Within LDA, aluminium orthovanadate (space group #216) (-2% (001) biaxial strain) is found to have a wavenumber of the lowest-lying optical phonon at the Brillouin zone centre (negative if imaginary) of -68.86 cm-1.

Within PBEsol, Hg2 Pb3 Se2 Te3 (space group #160) is found to have an electronic DOS in a window of about ±0.2 eV centered on the Fermi energy of 0.253 states/eV per atom.

Within HISS, Pb4 Sn1 Te7 Zn2 (space group #160) is found to have a computed bandgap of 0.00 eV.

Ba2 Ge1 Zn1 (space group #225) (in the Ba2ZnSn lattice) was studied in MS1, where its electronic DOS in a window of about ±0.2 eV centered on the Fermi energy equals 0.101 states/eV per atom.

O8 Zn6 Zr1 (space group #225) was studied in vdW-DF2, where its wavenumber of the lowest-lying optical phonon at the Brillouin zone centre (negative if imaginary) equals -118.7 cm-1.

Cd3 Pb1 S1 Te3 (space group #156) was studied in PBEsol+SOC (remark: doubtful: it includes the strain energy of another functional's geometry), where its enthalpy of formation equals -0.30 eV per atom.

KLa2FeO6 (space group R-3) was studied in r2SCAN+rVV10, where its enthalpy of formation equals -2.59 eV per atom.

F6 In1 Nb1 (space group #225) was studied in vdW-DF, where its directionally averaged hole effective mass (harmonic mean) equals 1.059 m_e.

Co1 Pd5 (space group #189) was studied in PBEsol, where its volume equals 14.1 A^3/atom.

europium dicarbide (space group #139) (+3% (001) biaxial strain) was studied in PET-OMat-S (machine-learned potential) (remark: without LO-TO splitting), where its ω_max(Γ) equals 1762 cm-1. When unstrained EuC2 (C2/c) is measured, the highest zone-centre phonon is 1837 cm⁻¹ (powder, Raman).

Within HSE06+D3, indium(II) selenide (space group #12) (uniaxially strained by -3% along [001]) is found to have a computed bandgap of 1.84 eV. When unstrained InSe (phase not stated) is measured, the band gap is 1.25 eV.

Within MACE-MPA-0 (machine-learned potential), Al1 Hf1 Ir1 Ru1 (space group #216) (uniaxially strained by +2% along [111]) is found to have a wavenumber of the lowest-lying optical phonon at the Brillouin zone centre (negative if imaginary) of 149.0 cm-1.

Se1 Te1 Zn2 (space group #156) (under 1 GPa) was studied in HSE06, where its wavenumber of the lowest-lying optical phonon at the Brillouin zone centre (negative if imaginary) equals 28.42 cm-1.

Within PBEsol, Au4 Ba3 Sn2 Sr1 (space group #5) is found to have a computed bandgap of 0.00 eV.

Within r2SCAN, Cu2 Ni1 (space group #164) (uniaxially strained by +0.75% along [11-20]) is found to have a volume of 11.1 A^3/atom.

Ca1 Mg1 N4 Si2 (space group #82) was studied in r2SCAN, where its static ε_r equals 11.6.

Within HSE06, Ag1 Ba1 Ga2 Zn1 (space group #119) is found to have a computed bandgap of 0.00 eV.

ferroelectric lithium metaniobate (uniaxially strained by +2.4% along [0001]) was studied in HSE06, where its computed bandgap equals 5.03 eV. When unstrained LiNbO3 (trigonal, R3c) is measured, the band gap is 4.2 eV (single crystal).

Within PBEsol, In1 Rh1 Sc4 (space group #123) is found to have a volume of 20.7 A^3/atom.

B1 N4 P1 Si1 (space group #146) was studied in r2SCAN, where its directionally averaged hole effective mass (harmonic mean) equals 1.158 m_e.

Within SCAN, C4 Hf3 Ti1 (space group #123) is found to have an enthalpy of formation of -1.05 eV per atom.

Br5 Ca1 Cl1 Mg1 Tl2 (space group #1) was studied in PBEsol, where its average high-frequency dielectric constant equals 4.019 and its isotropically averaged refractive index n(λ → ∞) equals 2.005.

Within r2SCAN, B1 Cu2 Ga1 Te4 (space group #82) (uniaxially strained by -0.5% along [100]) (remark: doubtful) is found to have a static ε_r of 12.6.

C1 N1 Ta2 (space group #38) was studied in vdW-DF-cx, where its electronic DOS in a window of about ±0.4 eV centered on the Fermi energy equals 0.334 states/eV per atom.

Within r2SCAN, Sr4Br3Cl5 (space group Pm) (+5.4% shear strain between [100] and [010]) (remark: without LO-TO splitting) is found to have an ω_max(Γ) of 203 cm-1.

ZnLaYAl (space group F-43m) was studied in PBEsol, where its electronic DOS in a window of about ±0.2 eV centered on the Fermi energy equals 0.875 states/eV per atom, its average band velocity magnitude at E_F equals 2.759 10⁵ m/s, its G_VRH equals 33.67 GPa, its Young's modulus E in the Hill approximation equals 84.78 GPa, its elastic modulus C11 equals 83.65 GPa and its elastic modulus C12 equals 46.12 GPa.

Within TM, Pt1 Ru1 (space group #221) is found to have an electronic DOS in a window of about ±0.2 eV centered on the Fermi energy of 1.375 states/eV per atom and an average band velocity magnitude at E_F of 4.114 10⁵ m/s.

Al4NAs2Sb (space group I-4) was studied in r2SCAN (remark: without LO-TO splitting), where its ω_max(Γ) equals 559 cm-1.

Au1 K1 Na1 P1 (space group #40) was studied in r2SCAN (remark: doubtful), where its average high-frequency dielectric constant equals 7.418 and its isotropically averaged refractive index n(λ → ∞) equals 2.724.

Within PET-OMAD-S (machine-learned potential), GaAlNP (space group P2221) is found to have a G_VRH of 63.36 GPa, a Young's modulus E in the Hill approximation of 161.1 GPa, a polycrystalline Poisson's ratio ν (Hill average) of 0.271, a H_V (empirical estimate) of 9.568 GPa, a polycrystalline longitudinal elastic wave velocity v_l of 7.193 km s⁻¹ and a polycrystalline transverse sound velocity of 4.030 km s⁻¹.

Within r2SCAN+D3(BJ)-ATM, tetragonal double perovskite Sr2CdWO6 (space group #87) (under 6 GPa) is found to have a static ε_r of 22.5.

Within r2SCAN, O1 P1 Sc1 Se2 Te1 (space group #1) is found to have a ρ_calc of 3.951 g/cm3, a mean nearest-neighbour distance of 1.992 Å, an a of 5.052 Å, a unit cell dimension b of 6.112 Å, a length of lattice vector c of 6.276 Å and a mean distance between the Sc site and its first-shell neighbors of 1.976 Å.